DFT results

DFT-LDA run on L12 FeNi3 (Pm-3m) finished: density of states within about 0.4 eV of the Fermi energy = 0.961 states/eV per atom, DOS spin polarization near E_F = -53.49 %, largest local magnetic moment (spin contribution) = 2.748 μ_B [observed: ordered moment = 2.97 μB (for Fe, neutron diffraction)]
HSE run on tetragonal sodium borohydride(001) (P42/nmc, #137), 8.7 Å film finished: calculated band-gap energy = 6.91 eV
RPBE run on cubic NbHf3N4 (Pm-3m, #221) (remark: doubtful: the cell and its end members may not have kept one structure) finished: enthalpy of mixing ΔH_mix from the Fm-3m end members HfN and NbN = -6.715 meV per atom
GGA-PBE run on orthorhombic VTiSrBaO6 (Pmmm, #47) (remark: doubtful: the cell and its end members may not have kept one structure) finished: enthalpy of mixing ΔH_mix from the P4/mmm end members Sr2TiVO6 and Ba2TiVO6 = 3.596 meV per atom